DFT results

compound	symmetry	theory	result	experiment
Fe₂Hf₃Ta₂O₁₃	P1, No. 1	GGA-PBE	mean atomic volume 13.6 Å3/atom	-
Na2CdS2	P-4m2	r²SCAN	mass per unit volume 2.90 g/cc; cohesive energy 2.87 eV atom⁻¹	-
Mg(BF₄)I	P4₂/mbc, No. 135	r²SCAN	total magnetic moment per atom 0.00 μB/atom	-
SrMg2FeH8	P-3m1	GGA-PBE	mean atomic volume 9.6 Å3/atom	-
AgS	P3̄m1, No. 164	r2SCAN+D4	formation energy from the elements 0.01 eV atom⁻¹	-
CaBe2Ge2-type SrPt₂As₂	-	GGA-PBE	B0 100 GPa	-
RbPbIO₆	P6₃22, No. 182	r2SCAN+rVV10	formation energy from the elements -0.90 eV atom⁻¹	-
LaBN₂	Cmce, No. 64	GGA-PBE	calculated band gap Eg 1.72 eV	-
orthorhombic NiGe	-	GGA-PBE	mean atomic volume 13.7 Å3/atom	volume = 13.40 Å³/atom (diffraction)
CoAs2O7	C2	r2SCAN+U	total magnetic moment per atom 0.00 μB/atom	-
rock-salt TiC	Fm-3m	r²SCAN	mean atomic volume 10.2 Å3/atom	volume = 10.13 Å³/atom (diffraction)
SmFeO3	R3c	r2SCAN, an upper bound	polar well depth 2.4 meV/atom; ferroelectric switching barrier 2.4 meV/atom	-